Calculated properties

Within r2SCAN, monoclinic Na<sub>3</sub>Co<sub>2</sub>SiO<sub>6</sub> (C2/m, monoclinic) is found to have a largest atomic moment of 0.49 μB and a magnetisation of 0.10 T. Within r2SCAN, MgMn2Rh3O8 (R-3m) is found to have a largest atomic moment of 3.79 μB, a magnetisation of 0.00 T, a size of the spin polarisation at Fermi level of 0.0 % and a lead of parallel spins over the best other order of -11 meV per magnetic atom. Within PBE, orthorhombic Rb<sub>2</sub>MnSe<sub>2</sub> (Ibam, orthorhombic) is found to have a largest atomic moment of 3.97 μB, a magnetisation of 0.00 T and a lead of parallel spins over the best other order of -214 meV per magnetic atom. Within r²SCAN+rVV10, RbMn2Cd2P3 (R3m) is found to have a largest atomic moment of 3.98 μB, a magnetisation of 0.00 T and a lead of parallel spins over the best other order of -344 meV per magnetic atom. trigonal Mn<sub>3</sub>Fe<sub>2</sub>SiO<sub>8</sub> (P3m1, trigonal) was studied in r²SCAN+U, where its largest atomic moment equals 4.03 μB, its magnetisation equals 0.37 T and its lead of parallel spins over the best other order equals -187 meV per magnetic atom. Within r2SCAN, trigonal EuB<sub>2</sub>O<sub>3</sub>F<sub>2</sub> (P31m, trigonal) (remark: the magnetic order is undecided) is found to have a largest atomic moment of 6.80 μB, a magnetisation of 1.03 T and a lead of parallel spins over the best other order of 0.0 meV per magnetic atom. monoclinic NiFeSnS<sub>4</sub> (P2/m, monoclinic) was studied in r2SCAN, where its largest atomic moment equals 3.32 μB, its magnetisation equals 0.00 T and its lead of parallel spins over the best other order equals -239 meV per magnetic atom. triclinic MnScSb<sub>2</sub>O<sub>6</sub> (P-1, triclinic) was studied in r²SCAN+rVV10, where its largest atomic moment equals 3.23 μB, its magnetisation equals 0.00 T and its lead of parallel spins over the best other order equals -12 meV per magnetic atom. orthorhombic CsU<sub>2</sub>Se<sub>6</sub> (Immm, orthorhombic) was studied in PBE, where its largest atomic moment equals 1.92 μB, its magnetisation equals 0.18 T, its size of the spin polarisation at Fermi level equals 92 % and its lead of parallel spins over the best other order equals 0.0 meV per magnetic atom. Measurements on ZrMnP (Pnma) find a net moment of 0.633 μB/atom (at 50 K, by magnetometry, on a single crystal). hexagonal ZrMnP (P-62m, hexagonal) was studied in r2SCAN, where its largest atomic moment equals 3.13 μB, its magnetisation equals 0.00 T, its size of the spin polarisation at Fermi level equals 0.0 % and its lead of parallel spins over the best other order equals -53.7 meV per magnetic atom. Within r²SCAN+U, tetragonal BaMn<sub>3</sub>O<sub>4</sub> (I-42m, tetragonal) is found to have a largest atomic moment of 4.04 μB, a magnetisation of 0.49 T and a lead of parallel spins over the best other order of -97 meV per magnetic atom. orthorhombic SrEu(CO<sub>3</sub>)<sub>2</sub> (Pmm2, orthorhombic) was studied in r2SCAN, where its largest atomic moment equals 6.81 μB, its magnetisation equals 0.71 T and its lead of parallel spins over the best other order equals 1 meV per magnetic atom. V3SiO6 (P-1) was studied in r²SCAN+U, where its largest atomic moment equals 2.03 μB, its magnetisation equals 0.00 T and its lead of parallel spins over the best other order equals -65 meV per magnetic atom. Within r²SCAN+U, rhombohedral SrFeScO<sub>4</sub> (R3m, rhombohedral) is found to have a largest atomic moment of 3.68 μB, a magnetisation of 0.00 T and a lead of parallel spins over the best other order of -84 meV per magnetic atom. Within r2SCAN, monoclinic CeCoC<sub>2</sub> (Cc, monoclinic) (remark: the magnetic order is undecided) is found to have a largest atomic moment of 0.68 μB, a magnetisation of 0.00 T, a size of the spin polarisation at Fermi level of 0.0 % and a lead of parallel spins over the best other order of -2 meV per magnetic atom. tetragonal LiFe<sub>6</sub>PdN<sub>2</sub> (P4<sub>2</sub>/mmc, tetragonal) was studied in r2SCAN, where its largest atomic moment equals 3.06 μB, its magnetisation equals 1.78 T, its size of the spin polarisation at Fermi level equals 71 % and its lead of parallel spins over the best other order equals 47.5 meV per magnetic atom. tetragonal LuVGe (I4/mmm, tetragonal) was studied in PBE, where its largest atomic moment equals 0.73 μB, its magnetisation equals 0.05 T and its size of the spin polarisation at Fermi level equals 11 %. Within r2SCAN, Ti3Co4Rh2Sn3 (I4/mmm) is found to have a largest atomic moment of 1.41 μB, a magnetisation of 0.40 T, a size of the spin polarisation at Fermi level of 91 % and a lead of parallel spins over the best other order of 16 meV per magnetic atom. orthorhombic NdVO<sub>2</sub>N (Pna2<sub>1</sub>, orthorhombic) was studied in r2SCAN (remark: 4f moments left out), where its largest atomic moment equals 0.75 μB, its magnetisation equals 0.00 T and its lead of parallel spins over the best other order equals -11 meV per magnetic atom. Within r2SCAN, tetragonal manganese silicon nitride (MnSiN<sub>2</sub>) (I-42d, tetragonal) is found to have a largest atomic moment of 3.64 μB, a magnetisation of 0.00 T and a lead of parallel spins over the best other order of -412 meV per magnetic atom. In experiments on Fe3P (I-4), the ordered moment is 1.83 μB (for Fe, neutron diffraction). In experiments on Fe3P (tetragonal, I-4), the saturation magnetisation is 1.19 T (293 K). cubic triiron phosphide (Fe<sub>3</sub>P) (Fm-3m, cubic) was studied in r2SCAN, where its largest atomic moment equals 2.71 μB, its magnetisation equals 1.70 T, its size of the spin polarisation at Fermi level equals 18 % and its lead of parallel spins over the best other order equals 103 meV per magnetic atom. KRh4O8 (I4/m) was studied in PBE, where its largest atomic moment equals 0.26 μB, its magnetisation equals 0.15 T, its size of the spin polarisation at Fermi level equals 45 % and its lead of parallel spins over the best other order equals 0.0 meV per magnetic atom. Within r²SCAN+U+rVV10, hexagonal MnInI<sub>3</sub> (P-6c2, hexagonal) is found to have a largest atomic moment of 4.62 μB, a magnetisation of 0.00 T and a lead of parallel spins over the best other order of -13 meV per magnetic atom. orthorhombic TlCuOF (I2<sub>1</sub>2<sub>1</sub>2<sub>1</sub>, orthorhombic) was studied in r²SCAN+rVV10, where its largest atomic moment equals 0.55 μB, its magnetisation equals 0.19 T, its size of the spin polarisation at Fermi level equals 100 % and its lead of parallel spins over the best other order equals 6 meV per magnetic atom. RbEu2Ta3O10 (P4/mmm) was studied in r2SCAN (remark: the magnetic order is undecided), where its largest atomic moment equals 6.69 μB, its magnetisation equals 0.00 T, its size of the spin polarisation at Fermi level equals 0.0 % and its lead of parallel spins over the best other order equals -2 meV per magnetic atom. Within r²SCAN+U+rVV10, rhombohedral tungsten(III) chloride (WCl<sub>3</sub>) (R-3, rhombohedral) is found to have a largest atomic moment of 1.89 μB, a magnetisation of 0.00 T and a lead of parallel spins over the best other order of -42 meV per magnetic atom. monoclinic FeS<sub>2</sub>O<sub>7</sub> (C2, monoclinic) was studied in r²SCAN+U, where its largest atomic moment equals 3.50 μB, its magnetisation equals 0.00 T and its lead of parallel spins over the best other order equals -3 meV per magnetic atom. Within r2SCAN, orthorhombic Ag<sub>2</sub>Zr<sub>2</sub>F<sub>11</sub> (Cmmm, orthorhombic) is found to have a largest atomic moment of 0.39 μB, a magnetisation of 0.00 T and a lead of parallel spins over the best other order of -9.2 meV per magnetic atom. LiMnPdSi (F-43m) was studied in r2SCAN, where its largest atomic moment equals 3.90 μB, its magnetisation equals 0.90 T, its size of the spin polarisation at Fermi level equals 37 % and its lead of parallel spins over the best other order equals 32.6 meV per magnetic atom. Within r2SCAN, PtSc2TcO6 (Cmmm) is found to have a largest atomic moment of 0.65 μB, a magnetisation of 0.00 T and a lead of parallel spins over the best other order of -3 meV per magnetic atom. rhombohedral CsMnCl<sub>4</sub> (R-3, rhombohedral) was studied in r2SCAN, where its largest atomic moment equals 3.61 μB, its magnetisation equals 0.26 T and its lead of parallel spins over the best other order equals 44 meV per magnetic atom. Within PBE, hexagonal EuIn<sub>2</sub> (P6/mmm, hexagonal) is found to have a largest atomic moment of 6.92 μB, a magnetisation of 1.00 T, a size of the spin polarisation at Fermi level of 27 % and a lead of parallel spins over the best other order of 19 meV per magnetic atom.